crystal  symmetry  system  method  remark  result  experiment
Sr2ZrTiO6  Amm2  under 4 GPa pressure  GGA-PBEsol  -  unit cell dimension a 7.892 Å; unit cell dimension b 5.681 Å; cell parameter along the c axis 5.724 Å; ρ_calc 5.310 g/cc; mean nearest-neighbour (NN) spacing 2.058 Å; shortest bond length from Sr to its first coordination sphere 2.616 Å  -
InGa3N2Sb2  R3m  -  PET-MAD-S 1.6 (machine-learned potential)  -  volume per atom 20.5 Å3/atom  -
PbVCSn  P3m1  -  GGA-PBE  doubtful: it includes the strain energy of another functional's geometry  formation energy from the elements 0.39 eV per atom  -
Ba2S3  I41md  -  GGA-PBEsol  without LO-TO splitting  highest optical phonon frequency at Γ 478 cm-1  -
TiSSe  P-3m1  -  LDA  doubtful: it includes the strain energy of another functional's geometry  formation energy from the elements -1.31 eV per atom  -
Mn5Ge3  P6_3/mcm  -  AM05  -  net magnetization 1.66 μ_B/atom  saturation moment per atom = 1.56 μB (D8_8, 0 K)
ordered In0.5Ga0.5Sb  P3m1  -3.6% axial strain in the [11-20] direction  GGA-PBEsol  -  volume per atom 30.8 Å3/atom  -
AlCu  R-3m  +1.2% axial strain in the [0001] direction  EAM (force field)  -  volume per atom 13.1 Å3/atom  unstrained AlCu (C2/m): volume = 14.03 Å³/atom (diffraction)
antiperovskite CdCNi3  -  -  GGA-PBEsol  doubtful: it includes the strain energy of another functional's geometry  formation energy from the elements -0.01 eV per atom  -
wurtzite AlN  P63mc  on the lattice of GaN  PBE+D3  -  theoretical electronic band gap 3.25 eV  unstrained AlN (2H, P63mc): band gap = 6.2 eV (direct)
La3ScO6  Cm  -  GGA-PBE  doubtful: it includes the strain energy of another functional's geometry  formation energy from the elements -3.28 eV per atom  -
Cu2GaInO4  P-3m1  -  SevenNet-0 (machine-learned potential)  -  lowest zone-center optical phonon frequency (negative if imaginary) 33.59 cm-1  -
ordered GeS1.75Se0.25  R3m  -  PET-MAD-S 1.6 (machine-learned potential)  -  bulk elastic modulus 58 GPa  -
ScNbNi2  Pm  +1.2% uniaxial strain along [100]  GGA-PBEsol  -  volume per atom 14.8 Å3/atom  -
ordered Ba0.5Sr0.5O  R-3m  [0001], [11-20] shear strain component = +0.75%  PET-MAD-S 1.6 (machine-learned potential)  -  lowest zone-center optical phonon frequency (negative if imaginary) 76.70 cm-1  -
Mg6CdFeO8  P4/mmm  -  GGA-PBE  -  net magnetization 0.25 μ_B/atom  -